Crystal & Symmetry & Case & Theory & Remark & Result & measured \\
\hline
SnSi3C4 & Amm2 & - & PBE & - & lattice constant a 3.218 Å; lattice constant b 6.456 Å; lattice constant c 9.134 Å; density 4.393 g/cm³; mean distance to the nearest neighbour 1.925 Å; shortest distance from Si to its first shell of neighbours 1.855 Å & - \\
BaCaF4 & R-3m & -1% biaxial strain in the (0001) plane & PET-MAD-S 1.6 (machine-learned potential) & - & volume 16.4 Å³ per atom & - \\
zinc thioaluminate & I-4 & - & r²SCAN & - & formation energy -1.21 eV per atom & - \\
HfZr2Nb2N5 & R3m & - & MACE-MPA-0 (machine-learned potential) & - & volume 11.6 Å³ per atom & - \\
Na2H6SnSe6 & - & sheet & HSE06@PBE & - & calculated band gap 2.87 eV & - \\
WMoO6 & - & sheet, +1.5% uniaxial strain along the shortest lattice vector & HSE06 & doubtful & ionization energy 9.18 eV & - \\
GaAlP2 & R3m & at a pressure of 6 GPa & PBEsol & - & change in volume -5.949 % & - \\
Nb2CN & C2/m & uniaxial strain ε = +4.5% along [100] & PBE & - & volume 11.4 Å³ per atom & - \\
Cs2NaAuCl6 & I4/mmm & +2.4% biaxial strain in the (110) plane, other dimensions held & PBEsol & - & hole mass (harmonic mean over directions) 2.502 m_e & - \\
MgPb2Se2Te & Imm2 & +1.5% biaxial strain in the (010) plane & PW91 & - & energy relative to the unstrained cell 5.354 meV/atom; mean in-plane stress, positive in tension 1.805 GPa & - \\
AgBiO2 & R-3m & - & PBE & doubtful: it includes the strain energy of another functional's geometry & energy relative to the P4mm structure -192.9 meV/atom & - \\
HfV2O6 & C222 & -3% biaxial strain in the (100) plane & SevenNet-l3i5 (machine-learned potential) & - & energy relative to the unstrained cell 6.398 meV/atom; mean in-plane stress, positive in tension -1.606 GPa & - \\
Ag2SeP & R-3m & - & PBEsol & - & volume 18.3 Å³ per atom & - \\
ThSn2O6 & P-31m & - & SevenNet-0 (machine-learned potential) & - & volume 14.3 Å³ per atom & - \\
CuAlSSe & Cc & - & revPBE & - & calculated smallest direct gap 1.458 eV & - \\
LiYF4 & R-3m & - & PET-MAD-S 1.6 (machine-learned potential) & - & shear modulus (Hill average) 27.75 GPa; Young's modulus (Hill average) 71.38 GPa; elastic constant C11 145.2 GPa; elastic constant C12 59.08 GPa; elastic constant C13 30.61 GPa; elastic constant C33 51.29 GPa & LiYF4 (I41/a): shear modulus = 32 GPa, Young's modulus = 76 GPa (laser rod material) \\
ZnGaPS & R3m & biaxially strained by -0.5% in the (0001) plane & HSE06@PBE & - & calculated band gap 2.68 eV & - \\
2H-cuprous aluminate & P63/mmc & biaxially strained by -1.2% in the (0001) plane & r²SCAN & - & lowest optical phonon at the zone centre (negative if imaginary) 77.23 cm⁻¹; mean electronic relative permittivity 5.331 & unstrained CuAlO2 (R-3m): electronic permittivity = 3.6 (single crystal, along c, refractive index from interference fringes) \\
Ga2Al5As7 & C2 & C2 configuration, 48% heteroatomic pairs & BLYP & - & electron effective mass 0.09 electron masses & - \\
Fe4Pd & Fmmm & - & PBEsol & - & formation energy 0.08 eV per atom & - \\
LAO & I4/mcm & uniaxial ε_[001] = +3%, ε_⊥ = 0 & PET-MAD-S 1.6 (machine-learned potential) & - & lowest optical phonon at the zone centre (negative if imaginary) 24.59 cm⁻¹ & - \\
ErS & Fm-3m & +2.4% uniaxial strain along [001], other dimensions held & PBE & not the ground state & mean distance to the nearest neighbour 2.785 Å; shortest distance from S to its first shell of neighbours 2.785 Å; longest distance from S to its first shell of neighbours 2.852 Å & - \\
W3MoSe8 & P-6m2 & - & GFN1-xTB (tight binding) & doubtful: it relaxed to a cell whose proportions differ from the given one's by over 8% & elastic constant C13 10.41 GPa; elastic constant C33 76.49 GPa; elastic constant C44 13.66 GPa; Poisson's ratio (Hill average) 0.225 & - \\
HfVSSe3 & P3m1 & uniaxial ε_[1-100] = +1%, ε_⊥ = 0 & PBE+D3(BJ) & - & density of states within about 0.4 eV of the Fermi level 0.439 states/eV per atom; spin polarisation near the Fermi level 59.79 %; largest spin moment on one atom 1.170 μB; energy relative to the unstrained cell 0.622 meV/atom; uniaxial stress, positive in tension 1.113 GPa & - \\
NaPdPSe4 & I4/mcm & - & PBEsol & - & hole mass (harmonic mean over directions) 1.036 m_e & - \\
HfTi3Si2Ge2 & Pm & at a pressure of 3 GPa & LDA & - & density of states within about 0.2 eV of the Fermi level 0.274 states/eV per atom & - \\
K2Hg3Ge2S8 & C2 & - & PET-OMat-S (machine-learned potential) & - & volume 28.0 Å³ per atom & volume = 25.76 Å³/atom (293 K, diffraction) \\
NbIrCo2 & P4/mmm & - & r²SCAN & - & formation energy -0.24 eV per atom & - \\
Zn3SSeTe & P3m1 & +3% biaxial strain in the (11-20) plane & Stillinger-Weber (force field) & - & energy relative to the unstrained cell 17.95 meV/atom; mean in-plane stress, positive in tension 3.811 GPa & - \\
NiN6H12O4 & C2/m & - & rev-vdW-DF2 & - & volume 8.1 Å³ per atom & - \\
α-gallium(III) nitride & - & uniaxial strain ε = -1% along [0001] & r²SCAN & - & energy relative to the unstrained cell 1.275 meV/atom; uniaxial stress, positive in tension -3.334 GPa & - \\
L12 Ni3Mn & - & - & r²SCAN & doubtful & mean Fermi velocity 4.213 10⁵ m/s & - \\